Calculated properties

Ba2Pd3(021) surface in Cmce / r²SCAN / surface energy: 0.67 J/m²
Li3ScO3 in R-3 / an optimally tuned hybrid / calculated band gap: 7.77 eV
Ag2SnSe2S in Cmc2_1 / r2SCAN+rVV10 / ratio of r2SCAN's gap to the mean electron mass: 2.64 eV/mₑ
Tl2ThTe3 in C2/m / r2SCAN+rVV10 / bulk modulus: 31 GPa
Rb3SeS2 in P-62m / r2SCAN+rVV10 / bulk modulus: 18 GPa
Ba2Sb in I4/mmm, (110) surface / r2SCAN+rVV10 / work function: 1.96 eV
Zn2GeS4 in I-42m / r²SCAN / electronic permittivity by r2SCAN: 5.46
double perovskite Sr2MgOsO6 / HSE06 / formation energy: -2.24 eV per atom
vacancy-ordered double perovskite Rb2PtCl6 / r²SCAN / lattice thermal conductivity along a at 300 K by the Boltzmann equation in r2SCAN: 0.56 W/(m K) / lattice thermal conductivity along b at 300 K by the Boltzmann equation in r2SCAN: 0.56 W/(m K) / lattice thermal conductivity along c at 300 K by the Boltzmann equation in r2SCAN: 0.56 W/(m K) / free path beyond which half of the heat is carried at 300 K by the Boltzmann equation in r2SCAN: 7.5 nm / mean lattice thermal conductivity with one isotope of each element at 300 K by the Boltzmann equation in r2SCAN: 0.57 W/(m K) / share of the heat-carrying phonons' scattering that is by four-phonon collisions at 300 K by the Boltzmann equation in r2SCAN: 37.7 %
Sc2SnO5 in Amm2 / r²SCAN / shear modulus: 66 GPa / Young's modulus: 175 GPa
Fe5(PO4)4 in P-1 / HSE06 / calculated band gap: 0.90 eV
Y3NiSn3 in C2/m / r²SCAN / volume: 24.5 Å³ per atom
Ti4SiC2 in Cmcm / isotropic Eliashberg theory in r2SCAN / superconducting temperature by isotropic Eliashberg theory in r2SCAN: 0.0 K
Al2Ge2O7 in C2/c / r2SCAN0 / static dielectric constant: 7.0
FeV2O6 in C2/m, double counting: following, bands: pbesol, kelvin: 600, wavelength: 633 / PBEsol+DMFT at 600 K with no U on the anions, paramagnetic, at long wavelengths / long-wave refractive index by DMFT: 2.738
Ag2SnSeS2 in Cmc2_1 / HSE06, on the structure from r2SCAN, of the electrons alone, at long wavelengths / birefringence in HSE06: 0.158 / refractive index in HSE06: 2.627
pyrite-type PtBi2 in Pa-3 / r²SCAN / volume: 25.8 Å³ per atom [measured: volume = 25.09 Å³/atom (diffraction)]
scheelite-type HfGeO4 / r²SCAN / density: 8.45 g/cm³ / energy above competing phases: -14 meV/atom / cohesive energy: 6.42 eV/atom
Sr2OsTaO6(001) surface in C2/m / r²SCAN / work function: 3.41 eV
La2O in R-3m / rev-vdW-DF2 (remark: the magnetic order is undecided) / largest atomic moment: 0.08 μB / magnetisation: 0.00 T / size of the spin polarisation at Fermi level: 0.00 %
NiAs2O6 in P-31m / r²SCAN / shear modulus: 97 GPa / Young's modulus: 246 GPa
Sr3V2O8 in R-3m / r²SCAN / volume: 14.1 Å³ per atom [measured: volume = 14.10 Å³/atom (diffraction)]
Ca4Bi2O9 in P-3c1 / r2SCANh / static dielectric constant: 10.6
TiO2(B) / r2SCANh / calculated least direct gap: 4.32 eV / density: 3.75 g/cm³ / energy above competing phases: -153 meV/atom [measured: density = 3.73 g/cm³ (TiO2(B), monoclinic); TiO2 (anatase, I41/amd): smallest direct gap = 3.5 eV]